First-principles data

Within GAM, ordered In0.2Ga0.2Al0.6Sb (Cm, no. 8) (remark: doubtful: the gap is so narrow that the bands may be inverted) is found to have a directionally averaged hole effective mass (harmonic mean) of 0.057 m₀.
Within MACE-MPA-0 (machine-learned potential), Ti4CrN5 (I4/mmm, no. 139) is found to have a bulk modulus B0 of 241 GPa.
Within rSCAN, YNi4Si6 (I-42m, no. 121) (in the unit cell of YRu4Si6) is found to have a density of states within about 0.4 eV of the Fermi energy of 0.440 states/eV per atom.
Measurements on unstrained C4H4N8O2 (P21/c) find a volume of 10.03 Å³/atom (153 K, diffraction). C4H4N8O2 (P21/c, no. 14) (uniaxially strained by -1.2% along [001]) was studied in rVV10, where its atomic volume equals 9.9 A^3/atom.
Measurements on unstrained WSnO4 (α, Pnna) find a band gap of 1.7 eV (approximate). Within hybrid DFT (HSE06), orthorhombic WSnO4 (shear strain of +1.2% between the [010] and [001] directions) (remark: doubtful: the differences between the cells may be largely numerical noise or rounding) is found to have a calculated bandgap energy of 2.17 eV.
BeAl2SiN4 (I-42m, no. 121) was studied in PET-OMat-S (machine-learned potential), where its ΔEf equals -1.33 eV per atom.
Nb5W4Co (P4/mmm, no. 123) ((100) biaxial strain, ε = +3%) was studied in WC (remark: not the ground state; doubtful), where its density of states within about 0.2 eV of the Fermi energy equals 0.793 states/eV per atom.
Within PET-OMat-S (machine-learned potential), ZrNbN (P4/nmm, no. 129) is found to have a bulk modulus B0 of 196 GPa.
Ba2SrZr2PbO9 (P-3m1) was studied in hybrid DFT (HSE06), where its a equals 5.931 Å, its c lattice constant equals 7.281 Å, its density equals 6.707 g/cm3 and its average nearest-neighbour interatomic distance equals 2.257 Å.
HfPt2Se6 (C2/m) was studied in r2SCAN+rVV10, where its ΔEf equals -0.78 eV per atom.
Pd2PtB2 (C2) was studied in PET-OMat-S (machine-learned potential), where its ΔEf equals -0.19 eV per atom.
Within DFT-PBEsol, Cd2HgS3 (I4/mmm, no. 139) is found to have an atomic volume of 20.0 A^3/atom.
CoNi6Ga (P4/mmm, no. 123) was studied in PBEsol+DMFT, where its calculated bandgap energy equals 0.00 eV.
Ag2POF5 (Imm2) was studied in AM05, where its lowest zone-center optical phonon frequency (negative if imaginary) equals -36.94 1/cm.
Within DFT (r2SCAN), Ti2CoPd2Si4 (P-3m1, no. 164) is found to have an atomic volume of 15.4 A^3/atom.
Within PET-OMat-S (machine-learned potential), ordered Rb1.5Li0.5AgBi (Pm, no. 6) is found to have an atomic volume of 38.0 A^3/atom.
Sc2Ni3 (Cmce) was studied in DFT-PBEsol, where its atomic volume equals 14.7 A^3/atom.
Within DFT-PBEsol, B2CS (I-42d) is found to have a ΔEf of -0.25 eV per atom.
Within PBEsol+DMFT, Co5CuAl4 (P4/mmm, no. 123) is found to have a max. long-lived d moment (PM state) of 0.320 Bohr magnetons, a largest unscreened (instantaneous) d-shell local moment of 1.397 Bohr magnetons and a mass enhancement m*/m of 1.531.
Within DFT-PBEsol, CaHfPb2O6 (F-43m, no. 216) is found to have a CBM effective mass of 0.36 m₀.
Within DFT (r2SCAN), IrGa4Al (I4/mcm) (-2.4% biaxial strain in the (001) plane) is found to have a calculated bandgap energy of 0.00 eV.
RnF3 (P21/c) (on the lattice of XeF3) was studied in DD-RSH-CAM, where its calculated lowest direct bandgap equals 7.099 eV.
Within r2SCAN+D3(BJ), C10H4F2O2S (Pnma, no. 62) (at a pressure of 6 GPa) (remark: doubtful: the result may have an error that comes from the set-up or the analysis) is found to have a CBM effective mass of 2.27 m₀.
Within DFT-PBEsol, FeCoNi3 (Imm2, no. 44) is found to have a density of states within about 0.2 eV of the Fermi energy of 0.839 states/eV per atom, a spin polarisation in the vicinity of the Fermi level of -61.16 % and a max. atomic spin moment ms of 2.616 Bohr magnetons.
ZrCu2Sn (P63/mmc, no. 194) was studied in OFR2, where its ΔEf equals -0.31 eV per atom.
TaPd6Bi (P4/mmm, no. 123) was studied in DFT-PBEsol, where its bulk modulus B0 equals 177 GPa.
Y2As (P4/nmm, no. 129) was studied in DFT-PBEsol, where its density of states within about 0.2 eV of the Fermi energy equals 0.735 states/eV per atom, its Voigt–Reuss–Hill shear modulus equals 48.89 GPa, its E_VRH equals 120.2 GPa, its C11 equals 125.2 GPa, its C12 equals 46.99 GPa and its C13 equals 36.65 GPa.
Mg3CuO4 (R-3m, no. 166) was studied in DFT-PBEsol, where its ΔEf equals -2.19 eV per atom.
Within DFT (r2SCAN), Au3TaTe4 (P-42m, no. 111) ((001) plane strained biaxially by +2%, remaining dimensions unchanged) is found to have a density of states within about 0.2 eV of the Fermi energy of 0.091 states/eV per atom, an energy relative to the unstrained structure of 4.091 meV atom⁻¹ and a mean in-plane stress (negative in compression) of 1.079 GPa.
CO2 (P42/mnm) was studied in SevenNet-l3i5 (machine-learned potential), where its ΔE relative to Cc equals 735.5 meV atom⁻¹.
Within DFT (LDA), Re2Sn2S7Se (P3m1) is found to have a total magnetic moment per atom of 0.12 Bohr magnetons per atom.
ordered Zr0.5Ti0.5O2 (Pmmm, no. 47) (uniaxially strained by +1.2% along [010]) was studied in rigid-ion Morse (force field), where its energy relative to the unstrained structure equals 2.293 meV atom⁻¹ and its uniaxial normal stress (compression negative) equals 5.127 GPa.